[PBE+D3(BJ)] BAlN2 (space group P-4m2), -1% biaxial strain in the (001) plane: volume = 7.9 A^3/atom
[PBEsol] Sc2ZrGeO7 (space group Cmc21) (remark: doubtful: it includes the strain energy of another functional's geometry): E_f = -2.88 eV/atom
[PBEsol] TaPb2ScO6 (space group C2/m): calculated band gap = 2.25 eV
[PBEsol] Zr3N2O3 (space group Cmc21): crystal density = 5.128 g/cc, mean nearest-neighbour distance = 2.071 Å, lattice parameter a = 3.952 Å, lattice constant b = 10.69 Å, cell parameter along the c axis = 10.72 Å, mean distance d_avg of the 6 nearest atoms from the Zr site = 2.155 Å
[r²SCANh] thallium bismuth disulfide (space group R-3m): calculated band gap = 1.10 eV; vs lab value: band gap = 0.4 eV
[PBE] AlPO4 (space group P63mc), -2.4% biaxial strain in the (0001) plane (remark: doubtful): direction-averaged hole mass mh (harmonic mean) = 1.605 m_e, energy relative to the unstrained structure = 14.21 meV/atom
[LAK] TiZrMn2O6 (space group R3): largest on-site spin moment = 4.367 Bohr magnetons
[LAK] Pt3SSe5, sheet: electron band mass = 0.32 m_e
[HSE06@PBE] KYS2 (space group R-3m), +1.5% biaxial strain in the (0001) plane: calculated direct band gap = 4.195 eV
[PBEsol] LiCaN (space group Pnma), -1% biaxial strain in the (001) plane: volume = 13.8 A^3/atom
[PBEsol] WHfO5 (space group Pmn21), ε = -1.5% along [100], all other strain components zero: mean nearest-neighbour distance = 1.888 Å, minimum first-shell coordination distance d_min of W = 1.779 Å, d_max from W to its first coordination shell = 2.126 Å
[PBE] Zn3S2Se (space group P3m1) (remark: without LO-TO splitting): ω_max(Γ) = 318 cm-1
[r2SCAN] Y2O3 (space group P21/m): calculated band gap = 3.34 eV; vs lab value: Y2O3 (Ia-3): band gap = 5.5 eV
[r2SCAN] Al5P4As (space group I-4), -3% biaxial strain in the (001) plane: electron band mass = 0.32 m_e
[MACE-MPA-0+D3(BJ) (machine-learned potential)] LiOH (space group P4/nmm): compression modulus = 31 GPa; vs lab value: bulk modulus = 11.4 GPa (neutron powder diffraction)
[revPBE] wurtzite zinc monoxide, 4 GPa: calculated band gap = 0.93 eV; vs lab value: ZnO (P63mc) at ambient pressure: band gap = 3.37 eV (powder, 10 K, photoluminescence)
[PBEsol] GaInTe3 (space group R32): E_f = -0.15 eV/atom
[PBEsol] SrSiSb (space group R3), at 0.5 GPa: D(E) averaged from about 0.4 eV below to about 0.4 eV above EF = 0.441 states/eV per atom
[PBEsol] orthorhombic zinc silicon nitride, +1.5% uniaxial deformation along [100]: electron band mass = 0.33 m_e
[HSE06] magnesium germanium nitride (space group P21/c), (010) biaxial strain, ε∥ = +2%, ε⊥ = 0: calculated direct band gap = 3.456 eV; vs lab value: MgGeN2 (Pna21): band gap = 4.28 eV (film, optical transmittance)
[PBE+U] Mn2KCs3F12 (space group P-4m2): volume = 20.2 A^3/atom
[rev-vdW-DF2] ReTiTe4 (space group P-6m2): volume = 26.3 A^3/atom
[PBEsol] GeSi2N4 (space group Pm): electron band mass = 0.42 m_e
[LDA] cubic germanium(II) telluride: calculated direct band gap = 0.337 eV